formula; space group; case; theory; remark; result; measured
rhombohedral AlN8ScY6; R-3m; -; M08-SO; -; "calculated max. energy gap near EF 3.578 eV; calculated E_gap (HOMO-LUMO) 3.578 eV"; -
scheelite-type MoO4Sr; -; K_Sr, 1 out of 8; HLE16; -; "calculated max. energy gap near EF 3.542 eV; calculated E_gap (HOMO-LUMO) 0.000 eV"; -
baddeleyite-type O2Ti; -; Sb_Ti, 1 out of 8; LDA; -; "calculated max. energy gap near EF 1.986 eV; calculated E_gap (HOMO-LUMO) 0.000 eV"; undoped O2Ti (phase not stated): band gap = 3.0 eV (298 K)
hexagonal AsKRb2; P6_3/mmc; V_As⁰, 32-site supercell; HSE; -; "calculated max. energy gap near EF 0.419 eV; calculated E_gap (HOMO-LUMO) 0.000 eV"; -
monoclinic InN4ScY2; C2/m; V_Sc⁰ (site 1 of 2), 32-site supercell; HSE; -; "calculated max. energy gap near EF 0.567 eV; calculated E_gap (HOMO-LUMO) 0.000 eV; net spin magnetic moment per cell 3 μ_B; largest local magnetic moment (spin contribution) 0.474 μ_B"; -
orthorhombic Ag2FeSe4Sn; Pmn2_1; Pb_Sn, 1 out of 4; HSE; -; "calculated max. energy gap near EF 0.862 eV; calculated E_gap (HOMO-LUMO) 0.862 eV; net spin magnetic moment per cell 0.000 μ_B; largest local magnetic moment (spin contribution) 3.582 μ_B"; -
okayamalite (B2Ca2O7Si); -; -; HSE; -; "calculated max. energy gap near EF 7.678 eV; calculated E_gap (HOMO-LUMO) 7.678 eV"; -
In3GaSe4; R3m; -; DD-r2SCANH; -; "calculated max. energy gap near EF 1.393 eV; calculated E_gap (HOMO-LUMO) 1.393 eV"; -
cubic GaSb; -; -; HSE; -; "calculated max. energy gap near EF 0.753 eV; calculated E_gap (HOMO-LUMO) 0.753 eV"; band gap = 0.72 eV (sphalerite)
monoclinic Se2Te; C2; V_Se⁰, 24-site supercell; HSE06+D3(BJ); -; "calculated max. energy gap near EF 0.911 eV; calculated E_gap (HOMO-LUMO) 0.911 eV"; -
Ca2NCl; P63/mmc; neutral Cl vacancy, 32-atom cell; DD-RSH-CAM; doubtful; calculated max. energy gap near EF 1.496 eV; -
CaBiS2Cl; C2/m; Ge substituting for Bi, 1 in 6; r²SCAN; -; "calculated max. energy gap near EF 1.037 eV; calculated E_gap (HOMO-LUMO) 0.849 eV"; -
orthorhombic GeO4Sn; Cmmm; As_O (next to 2 Ge and 1 Sn), 1 out of 16; PBE0; -; "calculated max. energy gap near EF 1.401 eV; calculated E_gap (HOMO-LUMO) 1.401 eV; net spin magnetic moment per cell 0.999 μ_B; largest local magnetic moment (spin contribution) 0.455 μ_B"; -
Gd2Ge2O7; P1; -; HISS; -; "calculated max. energy gap near EF 6.468 eV; calculated E_gap (HOMO-LUMO) 6.468 eV; largest local magnetic moment (spin contribution) 6.938 μ_B"; -
rhombohedral Cl3InK; R3; -; GGA-PBEsol; -; "calculated max. energy gap near EF 1.894 eV; calculated E_gap (HOMO-LUMO) 1.894 eV"; -
orthorhombic CaO3Sn2; Pnma; N_O (site 2 of 2), 8.33% N doping; DD-r2SCANH; doubtful; calculated max. energy gap near EF 1.344 eV; -
orthorhombic CuLuSe3Sr; Cmcm; Te_Se (5-fold site), 1 out of 18; HSE; -; "calculated max. energy gap near EF 1.923 eV; calculated E_gap (HOMO-LUMO) 1.923 eV"; -
monoclinic AlN2Sc; P2/m; V_Sc⁰ (site 1 of 2), 24-site supercell; r2SCAN+D3(BJ)-ATM; doubtful: the moment doesn't fit the electron count, so bands are partly filled on this k-mesh; "calculated max. energy gap near EF 0.974 eV; calculated E_gap (HOMO-LUMO) 0.000 eV"; -
triclinic Cs3CuF6; P-1; Cl_F (site 3 of 3), 1 out of 18; HSE; -; "calculated max. energy gap near EF 3.873 eV; calculated E_gap (HOMO-LUMO) 3.209 eV; net spin magnetic moment per cell 6 μ_B; largest local magnetic moment (spin contribution) 1.286 μ_B"; -
trigonal Br6LaNaSr; P3; Br_i⁰, 27-site supercell; HSE; -; "calculated max. energy gap near EF 2.675 eV; calculated E_gap (HOMO-LUMO) 1.721 eV; net spin magnetic moment per cell 1 μ_B; largest local magnetic moment (spin contribution) 0.546 μ_B"; -
trigonal S2Se4Sn2Ti; P-3m1; -; B3LYP; -; "calculated max. energy gap near EF 1.048 eV; calculated E_gap (HOMO-LUMO) 1.048 eV"; -
pyrite-type N2Sn; -; V_N⁰, 24-site supercell; CAM-B3LYP; doubtful: a missing or small moment may come from starting with too little spin, or none; "calculated max. energy gap near EF 0.879 eV; calculated E_gap (HOMO-LUMO) 0.000 eV; net spin magnetic moment per cell 0.000 μ_B; largest local magnetic moment (spin contribution) 0.000 μ_B"; -
Sc2S3; R-3c; -; MS1; -; "calculated max. energy gap near EF 2.135 eV; calculated E_gap (HOMO-LUMO) 2.135 eV"; Sc2S3 (Fddd): band gap = 2.8 eV
rhombohedral CdO3Sn; -; Ir_Cd, 1 out of 8; r2SCAN+rVV10; -; "calculated max. energy gap near EF 1.406 eV; calculated E_gap (HOMO-LUMO) 0.000 eV"; undoped CdO3Sn (ilmenite, R-3): band gap = 3.07 eV
tetragonal CdO6SnW; P4_2nm; -; HISS; -; "calculated max. energy gap near EF 4.358 eV; calculated E_gap (HOMO-LUMO) 4.358 eV"; -
BaIn2Te4; Cccm; P substituting for Te (site 1 of 2), 1 in 16; SOGGA; doubtful; calculated max. energy gap near EF 0.676 eV; -
TlBr2I; P63/mmc; -; HSE; -; "calculated max. energy gap near EF 2.594 eV; calculated E_gap (HOMO-LUMO) 2.594 eV"; -
monoclinic Cd4MgS8Zn3; Cm; -; r2SCAN+D3(BJ)-ATM; -; "calculated max. energy gap near EF 2.027 eV; calculated E_gap (HOMO-LUMO) 2.027 eV"; -
monoclinic Br3Hg2Te; P2_1/c; -; DD-r2SCANH; -; "calculated max. energy gap near EF 3.176 eV; calculated E_gap (HOMO-LUMO) 3.176 eV"; band gap = 2.03 eV (optical absorption edge)
Cs2ZnSi; Cmcm; Cd substituting for Zn, 1 in 8; MS0; -; "calculated max. energy gap near EF 0.788 eV; calculated E_gap (HOMO-LUMO) 0.788 eV"; -
GeO2; I-4; -; DD-r2SCANH; -; "calculated max. energy gap near EF 8.378 eV; calculated E_gap (HOMO-LUMO) 8.378 eV"; GeO2 (rutile, P42/mnm): band gap = 4.6 eV
hexagonal perovskite Ba3LaO9Ru2; -; N_O (6-fold site), 1 out of 18; PBEsol0; doubtful; "calculated max. energy gap near EF 1.613 eV; calculated E_gap (HOMO-LUMO) 1.613 eV"; -